Simulation summary

TPSSh run on Bi2SbGaS6 [R3m] finished: computed Eg^dir = 1.175 eV
HSE06 run on Ga3AlBN5 [R3m] finished: computed Eg^dir = 3.787 eV, hole effective mass (harmonic mean over directions) = 0.577 m0
revM06 run on C6H9FO4 [P212121], at 6 GPa finished: computed Eg^dir = 7.939 eV
GW (G0W0 from r2SCAN) run on cadmium hafnate (CdHfO3) [R-3] finished: computed Eg^dir = 4.715 eV
RS-DDH run on GaAlCs2C4O12 [P-1], +1% uniaxial strain along [100] finished: computed Eg^dir = 7.956 eV, 50th-percentile optical transition energy = 16.90 eV
DD-RSH-CAM run on zinc-blende BeS [F-43m], -1.5% biaxial strain in the (111) plane finished: computed Eg^dir = 7.092 eV
LC-ωPBE run on SnPb2MgS4 [C2/m] (remark: doubtful: the step to a band edge, which was taken from another method's bands, may not hold here) finished: computed Eg^dir = 4.850 eV
HSE06+D3(BJ) run on C2N2S2Se [Pnma], +3.6% biaxial strain in the (001) plane finished: computed Eg^dir = 3.414 eV
rVV10 run on C4H5N3O5 [P-1], +0.75% biaxial strain in the (001) plane finished: computed Eg^dir = 2.487 eV
HSE12s+SOC run on TaS2H [R3m] finished: computed Eg^dir = 2.913 eV
PBE0-1/3 run on Bi2NiRuTi2 [I-42d], +1.6% biaxial strain in the (001) plane finished: computed Eg^dir = 1.750 eV
HSE06+D3 run on C2HgN2 [I-42d] finished: computed Eg^dir = 6.488 eV, hole effective mass (harmonic mean over directions) = 2.267 m0
LDA run on zinc metagermanate ilmenite, +4.5% shear strain between [1-100] and [0001] finished: computed Eg^dir = 2.691 eV
GW (G0W0 from PBEsol) run on Hf3Si2GeN8 [Cm], at 10 GPa finished: computed Eg^dir = 1.583 eV
r2SCAN0 run on Ag2CaBaAs2 [P-3m1] finished: computed Eg^dir = 1.423 eV
TASK run on W2SSe3 [P3m1] finished: computed Eg^dir = 1.368 eV
r2SCAN run on BaSrGeAs2 [P21] finished: computed Eg^dir = 1.000 eV
GW (G0W0 from PBE) run on B20 iron monosilicide, at 8 GPa finished: computed Eg^dir = 0.290 eV; vs measured: FeSi (P213) at ambient pressure: smallest direct gap 0.08 eV (single crystal, 4.2 K, infrared reflectivity and THz spectroscopy)
PBEsol run on Zn4CdSeTe4 [Cm], +1.2% shear strain between [0001] and [1-100] (remark: doubtful: it relaxed to a cell whose proportions differ from the given one's by over 8%) finished: computed Eg^dir = 0.328 eV
MS0 run on Bi2Te3 [Fdd2] finished: computed Eg^dir = 0.439 eV; vs measured: Bi2Te3 (R-3m): smallest direct gap 0.18 eV
HSEsol run on COS [R3m], at 2 GPa finished: computed Eg^dir = 5.961 eV
DD-r2SCANH run on C5FeO5 [C2/c] finished: computed Eg^dir = 6.870 eV
optPBE-vdW run on N [R-3c], at 2 GPa finished: computed Eg^dir = 6.545 eV; vs measured: N2 (Pa-3): optical gap 8.5 eV (film, 6 K, VUV absorption)
TPSSh run on ZnMgTe2 [Pm] finished: computed Eg^dir = 2.404 eV